crystal, symmetry, case, functional, mean atomic volume [A^3/atom], observed
BaSbAs, "Amm2, no. 38", 3 GPa, r2SCAN, 30.6, -
MoPt, P4/mmm, -, r2SCAN, 15.2, -
fluorite-type PtSn2, -, -, r²SCAN-L, 23.3, volume 22.25 Å³/atom (diffraction)
PtPb2, "Fm-3m, no. 225", -, rMS-RPBEl, 25.5, -
rhombohedral Al4C3, "R-3m, no. 166", -, rVV10, 11.8, volume 11.42 Å³/atom (diffraction)
BaTaRuAs2, "I-4m2, no. 119", -, r2SCAN, 22.4, -
MgZnO2, P-3m1, -0.5% uniaxial strain along [0001], PET-OMat-S (machine-learned potential), 9.9, -
WCrMo, "Fmm2, no. 42", -, HSE06, 14.2, -
CsTlZrF6, P312, -, PBEsol, 23.8, -
Ni2ZrTiO6, R3, -, PET-OMat-S (machine-learned potential), 11.0, -
Co2CuAl, "Fmmm, no. 69", -, EAM (force field), 12.5, -
Cs3TeO4F, "P-43m, no. 215", "biaxial ε∥ = -1.5%, (111) plane", r2SCAN, 25.8, -